DFT results

PbGe7 in P3m1, at 4 GPa; DFT-PBEsol; electronic DOS g(EF): 0.152 states/eV per atom
tetragonal ordered Cd₀.₅Hg₀.₅S in P4̄m2, tetragonal, in the CdHgSe₂ lattice; MACE-MPA-0 (machine-learned potential) (remark: without LO-TO splitting); highest Γ-point phonon frequency: 214 1/cm
hexagonal MoVSe₄ in P6̄m2, hexagonal; PBE+D3(BJ); average volume per atom: 19.5 Å³/atom
trigonal vanadium disulfide (VS₂) in P3̄m1, trigonal, in the HfS₂ lattice; PBE+D3(BJ); magnetic moment: 0.34 Bohr magnetons per atom
Sn5MgO6 in P4mm, at 8 GPa; r2SCAN+D3(BJ); average volume per atom: 14.7 Å³/atom
1T-hafnium diselenide; CHGNet 0.3.0+D3(BJ) (machine-learned potential) (remark: without LO-TO splitting); highest Γ-point phonon frequency: 213 1/cm
tetragonal NbRuSr₂O₆ in I4/m, tetragonal, -1.5% equibiaxial strain in (001); DFT-PBEsol; magnetic moment: 0.10 Bohr magnetons per atom
PdPtGeSi in Pm, -1% biaxial strain in the (001) plane; DFT-PBEsol; lattice parameter a: 5.586 Å; length of lattice vector b: 3.557 Å; unit-cell edge length c: 6.144 Å; ρ: 10.94 g/cm^3; ⟨dNN⟩: 2.443 Å; shortest Pt nearest-neighbour distance: 2.408 Å
monoclinic ordered Ga₀.₅Al₀.₅As₀.₅P₀.₅ in Pm, monoclinic; DFT-PBEsol; calculated band-gap energy: 1.12 eV
trigonal Nb₂CaSr₃O₉ in P3̄m1, trigonal; r2SCAN+rVV10; me*: 0.73 m_e
cubic ordered Cd₀.₅Zn₀.₅Ga₂O₄ in F4̄3m, cubic; DFT-PBEsol (remark: doubtful); hole effective mass mh* harmonically averaged over directions: 2.086 m_e
Nb6WC2N5 in P3m1, +1.5% biaxial strain in the (0001) plane, other dimensions held; LAK; DOS near EF (about ±0.4 eV): 0.284 states/eV per atom
TiS2 in P63/mmc, -1% uniaxial strain along [0001]; DFT (LDA); lowest zone-centre optic mode frequency (negative when imaginary): 22.73 1/cm
monoclinic ordered PbS₀.₇₅Se₀.₂₅ in Pm, monoclinic; DFT-PBEsol; ΔHf: -0.53 eV atom⁻¹
cubic perovskite barium metaplumbate; MACE-MPA-0 (machine-learned potential); average volume per atom: 16.5 Å³/atom [expt.: BaPbO3 (C2/m): volume = 15.47 Å³/atom (diffraction)]
ordered Cd₀.₅Mg₀.₅Cl₂, freestanding sheet, isotropic in-plane strain of +3.2%; DFT-HSE06; calculated lowest direct band-gap energy E_dir: 5.490 eV
hexagonal Hf₃P₂S₃ in P6̄2m, hexagonal, -4.5% equibiaxial strain in (0001); DFT-r2SCAN; DOS near EF (about ±0.2 eV): 0.125 states/eV per atom
tetragonal SeCrO₆ in P4cc, tetragonal, at 2.5 GPa; DFT-PBE; calculated band-gap energy: 0.00 eV
orthorhombic TiCsOSe in Pmm2, orthorhombic; DFT-PBE (remark: doubtful: it includes the strain energy of another functional's geometry); ΔHf: -1.46 eV atom⁻¹
NbW3CN3 in Cm, +1.5% biaxial strain in the (001) plane; MACE-MPA-0 (machine-learned potential); strain-induced change in total energy: 9.501 meV/atom; half-trace of the in-plane stress tensor (compression negative): 9.664 GPa
hexagonal Mn₂RbCs₂F₉ in P6₃/mmc, hexagonal; PBE+U; magnetic moment: 0.57 Bohr magnetons per atom
Mg2SSe in P3m1, at 6 GPa; BLYP; calculated lowest direct band-gap energy E_dir: 3.304 eV
Sc3InN4 in R-3m, -4.5% uniaxial strain along [0001]; PET-MAD-S 1.6 (machine-learned potential); strain-induced change in total energy: 27.33 meV/atom; longitudinal stress in uniaxial tension (+) or compression (−): -16.71 GPa
monoclinic GaIn₂Se₂S in Cm, monoclinic, +2.4% equibiaxial strain in (100); HSE06@PBE; calculated band-gap energy: 1.18 eV
pyrite-type zinc diselenide, -3% strain along [110], no Poisson relaxation; DFT-PBEsol; ⟨dNN⟩: 2.439 Å; shortest Zn nearest-neighbour distance: 2.572 Å; maximum first-shell bond length around zinc: 2.622 Å
cubic LaAlO3 in Pm-3m, -3% biaxial strain in the (110) plane; DFT-PBEsol; calculated lowest direct band-gap energy E_dir: 3.078 eV [expt.: unstrained LaAlO3 (perovskite, R-3c): band gap = 5.6 eV]
CrSBr, sheet, +1.2% uniaxial strain in its plane, at right angles to a shortest lattice vector; WC; maximum local spin moment: 3.255 Bohr magnetons
simple cubic silicon; PET-MAD-S 1.6 (machine-learned potential); average volume per atom: 15.7 Å³/atom [expt.: Si (Fd-3m): volume = 20.02 Å³/atom (diffraction)]
rhombohedral ordered LiTa₀.₅Nb₀.₅O₃ in R3, rhombohedral, at 6 GPa; GLLB-SC (remark: doubtful); me*: 1.45 m_e
trigonal ordered Ga₀.₅Al₀.₅As in P3m1, trigonal; GFN1-xTB (tight binding); average volume per atom: 22.8 Å³/atom
tetragonal ordered SrHf₀.₅Ti₀.₅O₃ in P4/mcc, tetragonal; MACE-MPA-0 (machine-learned potential); average volume per atom: 13.1 Å³/atom
monoclinic ordered SnGe₀.₅Si₁.₅N₄ in Pm, monoclinic, -3% equibiaxial strain in (001), other strain components zero; PBE0@PBE; calculated band-gap energy: 4.10 eV